Simulation summary

BeIn2SnAs2P2 (C2), pressurized to 3 GPa by PET-OMat-S (machine-learned potential) => cell volume per atom 23.4 Å^3/atom
Na8Se3S (Pm-3m) by LC-ωPBE => calculated band gap 7.79 eV
Sr2AlVO6 (Fm-3m) by PET-MAD-S 1.6 (machine-learned potential) (remark: without LO-TO splitting) => top zone-centre optical mode 813 cm⁻¹
ZnNi2Ga (P4/mmm) by SevenNet-l3i5 (machine-learned potential) (remark: doubtful: it relaxed to a cell whose proportions differ from the given one's by over 8%) => formation energy from the elements -0.33 eV/atom
MgAuCu2 (I4/mmm) by r2SCAN => mass density 10.07 g/cm3, avg. NN distance rNN 2.726 angstrom, cell length a 3.856 angstrom, mean bond length between the Au site and its 12 nearest neighbours 2.728 angstrom
Cd7S6Se (R3m) by r2SCAN => cell volume per atom 25.9 Å^3/atom
Ti3Cu3SiGe2 (P-62m) by PBEsol => formation energy from the elements -0.52 eV/atom
Mo3V (Cmcm) by MACE-MPA-0 (machine-learned potential) (remark: without LO-TO splitting) => top zone-centre optical mode 279 cm⁻¹
Al3NAs2 (I-4m2), -0.75% uniaxial strain along [110] by r2SCAN => average transverse strain 0.257 %
VNi2Sn (Fm-3m), on the lattice of NbNi2Sn by rSCAN => magnetization M 0.56 Bohr magnetons per atom
w-BN (P6_3mc), [11-20], [1-100] shear strain component = +0.75% by PBEsol (remark: without LO-TO splitting) => top zone-centre optical mode 1117 cm⁻¹; vs expt.: unstrained BN (hexagonal, AA' stacking, P63/mmc): highest zone-centre phonon = 1367 cm⁻¹ (infrared spectroscopy)
Cs2NaMoF6 (Fm-3m) by revTPSS => highest spin moment of any atom 2.582 Bohr magnetons